Comparing methods with experiment: band gap

Na3In2P3 (Cmc21): calculated: r2SCAN+rVV10 1.12 eV; DFT-HSE06 1.39 eV | experiment: 1.27 eV (powder, UV-Vis reflectance)
LuRuB2 (Pnma): calculated: DFT-PBEsol 0.00 eV; DFT-r2SCAN 0.00 eV; DFT-PBE 0.00 eV | experiment: 0 eV (orthorhombic LuRuB2 type, a metal, no gap)
rock-salt EuSe: calculated: DFT-PBEsol 0.00 eV; DFT (LDA) 0.00 eV; DFT-HSE06 0.95 eV | experiment: 1.85 eV (optical gap, NaCl structure, 300 K, absorption edge, optical absorption)
CeRh2B2C (I4/mmm): calculated: DFT-r2SCAN 0.00 eV; DFT-PBE 0.00 eV; DFT-PBEsol 0.00 eV | experiment: 0 eV (a metal, no gap)